Computed values

formula  space group  case  functional  remark  result  expt.
manganese telluride  P4<sub>2</sub>/mnm, no. 136  -  DFT-PBEsol  not the ground state  volume 31.9 Å³ per atom  MnTe (P63/mmc): volume = 25.70 Å³/atom (300 K, diffraction)
MoWNbSe<sub>6</sub>  P3m1, no. 156  -  r2SCAN+rVV10  -  elastic constant C33 46.40 GPa; elastic constant C44 15.07 GPa; Poisson's ratio (Hill average) 0.232  -
quaternary Heusler CoFeCrGe  -  +1.6% biaxial strain in the (001) plane  r2SCAN+rVV10  doubtful: the cells may be in different spin or electronic states, so their differences needn't come from the stated change  density of states within about 0.2 eV of the Fermi level 0.483 states/eV per atom; mean in-plane stress, positive in tension 0.823 GPa  -
Ni<sub>2</sub>Fe<sub>2</sub>Mn<sub>3</sub>  Imm2, no. 44  -  DFT-r2SCAN  -  density of states within about 0.2 eV of the Fermi level 0.926 states/eV per atom; spin polarisation near the Fermi level -21.22 %; largest spin moment on one atom 3.190 μB  -
CuPt<sub>2</sub>Cr  P4/mmm, no. 123  -  DFT-r2SCAN  -  volume 13.8 Å³ per atom  -
Zr2TiV6Mn3  Immm  +1% uniaxial strain along [001], other dimensions held  DFT-r2SCAN  -  mean distance to the nearest neighbour 2.531 Å; shortest distance from V to its first shell of neighbours 2.445 Å; longest distance from V to its first shell of neighbours 3.179 Å  -
SnHgZn2Te2Se2  P1  -  MACE-MPA-0 (machine-learned potential)  -  bulk modulus 23 GPa  -
selenium monosulfide  P1, no. 1  +3% biaxial strain in the (001) plane, other dimensions held  GLLB-SC  doubtful  mean electron mass 1.53 electron masses  -
AgSb<sub>2</sub>S<sub>4</sub>  R-3m, no. 166  -  rev-vdW-DF2  -  volume 22.1 Å³ per atom  -
Mo<sub>3</sub>WSe<sub>8</sub>  P-6m2, no. 187  -2% biaxial strain in the (0001) plane  MGGAC  -  mean electron mass 0.53 electron masses  -
α-carbon monoxide  -  -  HSE06+D3  -  calculated smallest direct gap 8.044 eV; median energy of the optical transitions 12.61 eV  -
L12 AgCu3  Pm-3m  -  DFT-HSE06  -  lowest optical phonon at the zone centre (negative if imaginary) 122.6 cm⁻¹  -
Cd<sub>2</sub>Sn<sub>2</sub>PbTe<sub>5</sub>  I4mm, no. 107  -  DFT-r2SCAN  -  density 6.968 g/cm³; mean distance to the nearest neighbour 3.061 Å; lattice constant a 4.466 Å; lattice constant c 31.25 Å; mean distance from the Cd site to its 6 nearest neighbours 3.114 Å  -
Rh<sub>2</sub>USi<sub>2</sub>  I4/mmm, no. 139  +3.6% biaxial strain in the (110) plane, other dimensions held  DFT-r2SCAN  -  calculated band gap 0.00 eV  -
AlB2-type hafnium diboride  P6/mmm, no. 191  -  TPSS  -  density of states within about 0.2 eV of the Fermi level 0.103 states/eV per atom  -
CuAuSn  I4/mmm  +3.6% uniaxial strain along [100]  r2SCAN+SOC  -  calculated band gap 0.00 eV  -